Simulation summary

WNbSe2Te2 [P3m1, #156], In at the W position (InW), 1/4 substitution by rev-vdW-DF2 → substitution energy 2.60 eV
ZnGaInO4 [R3m, #160], (11-20) surface plane, 8.2 Å thick film by PBEsol → theoretical smallest direct gap 1.571 eV [experimental value: bulk ZnGaInO4 (R-3m): band gap = 3.27 eV (powder, optical gap)]
Ga5InPAs5 [Cm, #8], neutral P-on-Ga antisite (PGa) (site 2 of 5), 36-atom simulation cell by HSE06 (remark: doubtful) → net spin moment of the cell 0.000 μB
AlAs, neutral Al monovacancy (VAl), aluminum-rich, 54 atoms/cell by LDA (remark: doubtful: it includes the strain energy of another functional's geometry) → formation energy 4.22 eV
IrLaSi3 [I4mm, #107], (100) surface plane, 8.5 Å thick film by PBEsol → density of states within about 0.2 eV of the Fermi level 0.470 states/eV per atom
AlSb, (110) surface plane, 11.0 Å thick film by PBEsol+D3 (remark: doubtful: it includes the strain energy of another functional's geometry) → surface energy 0.79 J/m²
SnS2 [I-42d, #122], (110) surface plane, 11.7 Å thick film by WC → theoretical band gap 1.35 eV [experimental value: bulk SnS2 (berndtite, P-3m1): band gap = 2.1 eV]
ZnHf4Si [I422, #97] by PET-OMAD-S (machine-learned potential) → shear modulus (Hill average) 58.99 GPa, Young's modulus (Hill average) 151.4 GPa, elastic constant C11 186.9 GPa, elastic constant C12 78.02 GPa, elastic constant C13 85.74 GPa, elastic constant C33 173.4 GPa
BN, Si substituting for B in a sheet, 6.25% Si by LDA → ionization potential 4.59 eV
Sn3HfO8 [P2/m, #10] by B3LYP → theoretical widest gap near the Fermi level 3.266 eV, theoretical gap between filled and empty levels 3.266 eV
MoZrW2Se8, 2D sheet by PET-OMat-S (machine-learned potential) → mean in-plane Young's modulus of the sheet 72.03 N/m, energy of mixing from WMoSe4 and WZrSe4 as such sheets 3.015 meV/atom
Ga3PdLa [I-4m2, #119], (100) surface plane, 8.5 Å thick film by LDA → mean distance to the nearest neighbour 2.592 Å, distance between the film's outermost nuclei 7.040 Å, shortest distance between two atoms 2.443 Å
Al2InTlBr8 [P-1, #2] by LDA (remark: doubtful) → hole mass (harmonic mean over directions) 1.102 m_e
KO3Br [R3m, #160] by r²SCAN+D3(BJ)-ATM → volume 16.5 Å³ per atom [experimental value: volume = 16.95 Å³/atom (diffraction)]
zinc-blende ZnS [F-43m], As substituting for S, 1 in 16 by r²SCAN → lattice constant a 5.405 Å, mean distance from the doped site to its 4 nearest neighbours 2.379 Å, change in volume per atom 0.980 %
FeSb2 [Pnnm, #58], (010) surface plane, 9.8 Å thick film by PBE → work function 4.67 eV
tetragonal gamma-AlLiO2, (001) surface plane, 7.8 Å thick film by PBE (remark: doubtful: it includes the strain energy of another functional's geometry) → surface energy 1.66 J/m²
AlGaB4N6 [Cm, #8], neutral N monovacancy (VN) (site 4 of 6), vs. pure elements, 36 atoms/cell by LDA (remark: doubtful: it includes the strain energy of another functional's geometry) → formation energy 5.42 eV
Sn2Ag [I4/mmm, #139], (110) surface plane, 11.4 Å thick film by PBEsol → surface energy 0.59 J/m²
AlGaHgO4 [R3m, #160] by PBEsol → shear modulus (Hill average) 37.34 GPa, Young's modulus (Hill average) 104.4 GPa, elastic constant C11 223.4 GPa, elastic constant C12 149.2 GPa, elastic constant C13 129.3 GPa
AlB2N2P [Imm2, #44], (100) surface plane, 5.1 Å thick film by PBE+D3 → theoretical band gap 0.63 eV
Ni2Fe3 [C2/m, #12] by PBE → density of states within about 0.2 eV of the Fermi level 1.018 states/eV per atom, spin polarisation near the Fermi level -66.74 %, largest spin moment on one atom 2.647 μB [experimental value: Fe0.6Ni0.4 (alloy, Fm-3m): ordered moment = 2.44 μB (polycrystal, for Fe, 298 K, disordered, neutron scattering)]
TaScO4 [I41md, #109], Zr at the Ta position (ZrTa), 1/6 substitution by PBEsol → substitution energy 1.02 eV
Cu2ZrHfSi4 [P4mm, #99], neutral interstitial N atom (N_i), 32-atom simulation cell by PBE → largest shift of a host atom 0.231 Å